- HfZrN2 in P4/mmm: PBE heat of formation -1.74 eV/atom
- HfSi$_{3}$C$_{2}$Ge$_{2}$ in Pmm2: PBEsol near-Fermi-level density of states (DOS, window half-width ≈ 0.2 eV) 0.330 states/eV per atom
- SnPb$_{2}$S$_{3}$ in I4/mmm, +1.5% uniaxial deformation along [001]: PET-OMAD-S (machine-learned potential) volume per atom 25.3 Å3/atom
- CsCl-type cesium bromide in Pm$\bar{3}$m, under an applied pressure of 1 GPa: LDA (remark: doubtful) hole effective mass m$_{h}$* harmonically averaged over directions 0.994 m0
- antifluorite Mg2Ge in Fm-3m: HSE06@PBE calculated band gap 0.55 eV; vs measured: band gap = 0.57 eV (optical indirect gap)
- B1 lutetium nitride, ε$_{biax}$ = -0.8% in the (001) plane: PBEsol ρ 12.26 g/cc, mean nearest-neighbour distance 2.330 Å, distance from nitrogen to the closest atom in its first coordination shell 2.330 Å, largest N–ligand distance in the first coordination shell 2.357 Å, strain perpendicular to the (001) plane 0.336 %; vs measured: unstrained LuN (cubic, Fm-3m): density = 11.59 g/cm³ (theoretical)
- Ga$_{2}$AlN$_{3}$ in C2/c: LDA (remark: doubtful) average electron effective mass 0.28 m0
- HfAu$_{3}$ in R$\bar{3}$m: r²SCAN near-Fermi-level density of states (DOS, window half-width ≈ 0.4 eV) 0.587 states/eV per atom